First-principles data

In experiments on CuGaSe2 (I-42d), the volume is 21.76 Å³/atom (293 K, diffraction). We ran hybrid DFT (HSE06) on copper gallium diselenide [P3m1] and found that its volume is 22.4 Å³/atom.